Computed values

Within r2SCAN meta-GGA, the (-112) surface of Mg3MoN4 (P1) (remark: may be polar) is found to have a specific surface energy of 1.18 J m-2.

CsSrFe₃O₆ (Pca2₁, No. 29) was studied in r²SCAN+U, where its energy lowering from the trial's own spin structure to the most stable one found, whether collinear or non-collinear equals 0.0 meV per magnetic atom, its stabilisation energy of non-collinear magnetic order at fixed crystal structure equals 0.0 meV per magnetic atom, its E(lowest collinear) − E(noncollinear) equals 0.0 meV per magnetic atom, its stabilisation energy of non-coplanar magnetic order with respect to the lowest-energy planar or collinear order equals 0.0 meV per magnetic atom, its energy gain of the most stable spin configuration, collinear or otherwise, over ferromagnetic alignment equals 312 meV per magnetic atom and its magnetisation with non-collinear order allowed equals 0.00 T.

When Ni2FeO2(BO3) (Pbam) is measured, the volume is 9.38 Å³/atom (diffraction). Ni$_{2}$FeO$_{2}$(BO$_{3}$) (Cmcm) was studied in r²SCAN+U, where its V/N equals 9.4 A^3/atom.

KRuO$_{3}$ (R$\bar{3}$) was studied in r2SCAN meta-GGA, where its largest local moment equals 1.37 μ_B, its μ$_{0M}$ equals 0.00 T and its FM stabilisation energy against the most favourable competing order equals -262 meV per magnetic atom.

Within r²SCAN+U, Fe$_{3}$AlF$_{12}$ (C2) is found to have an E(lowest non-altermagnetic order) − E(lowest altermagnetic order) of 0.0 meV per magnetic atom.

Ti$_{3}$W$_{4}$B$_{8}$ (P4$_{2}$mc) was studied in r2SCAN meta-GGA, where its theoretical energy gap equals 0.00 eV.

Within DFT-LDA, Hf2FeRh2Sn2 (P-4m2) is found to have a net magnetization of 0.00 Bohr magnetons per atom.

Within r²SCAN+rVV10, InSiPS$_{2}$ (P2$_{1}$/c) is found to have a theoretical energy gap of 2.59 eV.